Compound, Space group, Case, experimental value, Functional, Remark, Result
BaZn2AlGe, "Imm2, no. 44", -, -, DFT-PBEsol, -, lowest zone-centre optic mode frequency (negative when imaginary) 80.88 cm⁻¹; e-ph coupling constant 0.354; electron mean free path (EMFP) at 300 K 9.495 nm
ZrTaHf2, Fm-3m, -, -, DFT (LDA), -, E_form 0.1 eV/atom
Ti2NbNi, "P4/mmm, no. 123", -, -, DFT-PBEsol, -, cell volume per atom 15 Å3/atom
Ta3Ru, "Fm-3m, no. 225", -, -, DFT-PBEsol, -, bulk resistivity at room temperature 9 μΩ-cm
RhPdZnAl, P4mm, at 12 GPa, -, DFT (LDA), -, DOS within ~0.2 eV of E_F 0.269 states/eV per atom; average v_F 6.420 10⁵ m/s
Ba2SrMnReO8, "R3m, no. 160", -, -, DFT (r2SCAN), doubtful: two programs disagree under PBEsol, ΔH_mix relative to Ba2SrMn2O8 (R-3m) and Ba2SrRe2O8 (R-3m) 5.688 meV per atom
Au3Ag2, "C2/m, no. 12", at p = 8 GPa, -, hybrid DFT (HSE06), -, calculated energy gap 0.0 eV
8H-SiC, "P63mc, no. 186", [1-100] axis strained uniaxially by -3%, "unstrained SiC (8H, P63mc): band gap = 2.86 eV (indirect, exciton gap)", r²SCAN+D3(BJ)-ATM, -, calculated energy gap 1.7 eV
Au2SbTe, "Amm2, no. 38", -, -, MACE-MPA-0 (machine-learned potential), -, Voigt–Reuss–Hill shear modulus 12.48 GPa; VRH-averaged elastic modulus E 33.47 GPa; Hill-averaged Poisson ratio 0.340; longitudinal acoustic velocity (polycrystalline average) 2.219 km s⁻¹; polycrystalline transverse sound velocity 1.091 km s⁻¹; θ_D^el 124.0 K
IrGe, "P213, no. 198", -, IrGe (Pnma): volume = 15.37 Å³/atom (diffraction), DFT (LDA), -, cell volume per atom 14 Å3/atom
IrAu2, "I4/mmm, no. 139", -, -, MS0, -, magnetization M 0.1 μB per atom
oxide argyrodite Li6PO5Br, -, lattice parameters set to Li6PO5Cl values, -, DFT (r2SCAN), -, "lowest zone-centre optic mode frequency (negative when imaginary) 78.42 cm⁻¹; relative permittivity ε_r (electronic contribution, averaged over directions) 2.751; mean long-wavelength refractive index 1.659; Δn (n_e − n_o) 0.000"